Calculated properties

| Formula | Symmetry | System | Functional | Remark | Formation energy from the elements [eV atom⁻¹] | experiment |
|---|---|---|---|---|---|---|
| Li3Al2GaO6 | C2/m, monoclinic | - | vdW-DF-cx | - | -2.65 | - |
| Cs2Li2BrCl3 | P-4m2, tetragonal | - | DFT (PBE) | - | -1.89 | - |
| cubic GeTe | Fm-3m | - | PET-OMAD-S (machine-learned potential) | - | -0.10 | GeTe (R3m): formation enthalpy -7.8 kcal/mol (298 K) |
| CaYAgGe | C2/m, monoclinic | - | DFT (PBE) | - | -0.50 | - |
| BC2N | P2221 | - | DFT (PBEsol) | - | -0.26 | - |
| KF | Fm-3m | - | DFT (PBEsol) | - | -2.72 | formation enthalpy -567 kJ/mol (298.15 K, National Bureau of Standards evaluated thermochemical data) |
| KYOS | Pmm2 | - | DFT (PBEsol) | - | -2.10 | - |
| AlV | P-6m2, hexagonal | - | DFT (PBEsol) | - | -0.15 | - |
| B2CSe | R3m, rhombohedral | 2D sheet, 1 layer | rev-vdW-DF2 | - | 0.27 | - |
| Ga4SeS2Te3 | Cm, monoclinic | - | PBE+D3(BJ) | - | -0.28 | - |
| PbSiGe18 | Pm | - | DFT (PBEsol) | - | 0.05 | - |
| GeSb2Se2Te2 | R3m, rhombohedral | - | PET-OMat-S (machine-learned potential) | doubtful: it includes the strain energy of another functional's geometry | -0.15 | - |